Calculated properties

DFT (PBEsol) predicts that Ta2W3CN4 in P-6m2, hexagonal (+2% biaxial strain in the (11-20) plane) has a V/N of 11 A^3/atom.
r²SCAN+rVV10 predicts that GaInN2 in R-3m (-1.2% biaxial strain in the (0001) plane) has a theoretical E_g^dir of 1.260 eV. Experiment gives In0.5Ga0.5N (alloy, wurtzite, P63mc) a band gap of 1.75 eV (film, 295 K, optical absorption).
PBE+D3(BJ) gives Bi2SeTe2 in R3m, rhombohedral a theoretical E_g^dir of 0.369 eV. In the lab, Bi2SeTe2 (R-3m) shows a band gap of 0.29 eV (maximum of Bi2Te3-Bi2Se3 solid solutions, near this composition).
DFT (PBEsol) gives ilmenite-type MnSnO3 in R-3 (+0.75% shear strain between [11-20] and [0001]) (remark: not the ground state) a maximum spin magnetic moment on a single atom of 4.435 μB, a strain energy E_s of 0.076 meV/atom and a τ_shear of 0.280 GPa.
DFT-LDA predicts that Ge2Ga2Te5 in P-3m1, trigonal has a V/N of 25 A^3/atom.
DFT (PBEsol) predicts that NaNbS2 in P63/mmc, hexagonal (+3% biaxial strain in the (11-20) plane, other dimensions held) has a strain energy E_s of 17.69 meV/atom and an average in-plane stress (σ_xx + σ_yy)/2 (tensile > 0) of 5.068 GPa.
DFT (PBE) gives NaLaTi2O6 in P4/mmm (+1% biaxial strain in the (110) plane) a strain energy E_s of 2.264 meV/atom and an average in-plane stress (σ_xx + σ_yy)/2 (tensile > 0) of 3.287 GPa.
DFT (PBEsol) gives cubic perovskite SrSnO3 a formation energy per atom of -2.3 eV atom⁻¹.
r²SCAN0 predicts that Sr3HfTi2O9 in P4/mmm, tetragonal (at 16 GPa) has a theoretical band gap E_g of 4.5 eV.
MEAM (force field) gives FeCo2Ni in P4/mmm, tetragonal (+1% uniaxial strain along [100]) a strain energy E_s of 0.612 meV/atom and a uniaxial stress (tension positive) of 1.751 GPa.
PET-OMAD-S (machine-learned potential) gives ReMoO6 in P4mm an elastic stiffness coefficient c44 of 67.32 GPa, a Poisson's ratio from the Hill-averaged bulk and shear moduli of 0.288, a speed of sound (longitudinal, polycrystalline) of 7.942 km/s, a transverse wave speed c_T in a polycrystalline solid of 4.332 km/s and a θ_D from elastic constants of 605.7 K.
DFT (PBEsol) predicts that 4H-Ge (-3% biaxial strain in the (10-10) plane) has a V/N of 22 A^3/atom. Experiment gives unstrained Ge (Fd-3m) a volume of 22.64 Å³/atom (298 K, diffraction).
DFT (PBE) gives MnSnSb in Fddd, orthorhombic a net spin moment of 0.9 μB/atom.
PET-OMAD-S (machine-learned potential) predicts that ZrTiN2 in P-6m2, hexagonal (-0.75% biaxial strain in the (0001) plane) has a lowest Γ-point phonon frequency excluding acoustic modes (imaginary reported as negative) of 205.3 1/cm.
DFT-LDA predicts that LaY2ScO6 in R3 has a V/N of 14 A^3/atom.
DFT (PBEsol) predicts that CdS in P63mc, hexagonal (on the lattice of CdSe) (remark: without LO-TO splitting) has a highest optical phonon frequency at Γ of 246 1/cm. Experimentally, CdS (F-43m) has a highest zone-centre phonon of 246 cm⁻¹ (film, 4.1 nm, 100 K, in situ resonant Raman).
DFT (PBE) gives W2MoGe2Si4 in Cm, monoclinic a formation energy per atom of -0.2 eV atom⁻¹.
LAK gives In3Al3N4As2 in P3m1, trigonal (+0.75% biaxial strain in the (0001) plane) an electronic density of states near the Fermi level (within about 0.4 eV) of 0.043 states/eV per atom.
GW (G0W0@PBE) gives MgBeO2 in P3m1, trigonal (+1% uniaxial strain along [1-100]) a theoretical E_g^dir of 6.972 eV.
SevenNet-0 (machine-learned potential) gives Pd4GeSi3 in Pmc21, orthorhombic (remark: doubtful: it relaxed to a cell whose proportions differ from the given one's by over 8%; without LO-TO splitting) a highest optical phonon frequency at Γ of 322 1/cm.
r²SCAN+D3(BJ)-ATM predicts that IrWO5 in Amm2, orthorhombic (+2% uniaxial strain along [010]) has an electronic density of states near the Fermi level (within about 0.2 eV) of 0.230 states/eV per atom.
r2SCAN meta-GGA gives GaAlSb2 in Cm a V/N of 29 A^3/atom.
PET-MAD-S 1.6 (machine-learned potential) predicts that W2CuAl5 in P4/mmm has a V/N of 15 A^3/atom.
DFT (PBE) predicts that HfTi3O8 in Cmmm, orthorhombic has a theoretical E_g^dir of 2.043 eV.